B2 RuAl (at p = 6 GPa) was studied in PET-OMAD-S (machine-learned potential), where its shear modulus (Hill average) equals 108.1 GPa, its Young's modulus (Hill average) equals 280.5 GPa, its elastic constant C11 equals 334.2 GPa, its elastic constant C12 equals 179.5 GPa, its elastic constant C44 equals 135.2 GPa and its Poisson's ratio (Hill average) equals 0.298. In experiments on RuAl (Pm-3m) at ambient pressure, the shear modulus is 106 GPa (polycrystal, experimental column of Table 8), the Young's modulus is 267 GPa and the Poisson's ratio is 0.28 (polycrystal, experimental column of Table 8).

Within GGA-PBE, Mg2Si (Fm-3m) is found to have a shear modulus (Hill average) of 45.75 GPa, a Young's modulus (Hill average) of 107.3 GPa, an elastic constant C11 of 116.9 GPa, an elastic constant C12 of 23.53 GPa, an elastic constant C44 of 45.13 GPa and a Poisson's ratio (Hill average) of 0.173. In the lab, Mg2Si (Fm-3m) shows a shear modulus of 47.6 GPa (Voigt average from measured stiffnesses), a Young's modulus of 110 GPa (resonant ultrasound), a C11 of 121 GPa (single crystal, 298 K, adiabatic), a C12 of 22 GPa, a C44 of 46.4 GPa (sound velocities) and a Poisson's ratio of 0.18.

tetragonal ZrWTi2Si4 (I-4m2) was studied in GGA-PBEsol, where its bulk modulus equals 139 GPa.

rock-salt NbC was studied in LDA, where its volume equals 11 Å³ per atom. In the lab, NbC (Fm-3m) shows a volume of 11.16 Å³/atom (diffraction).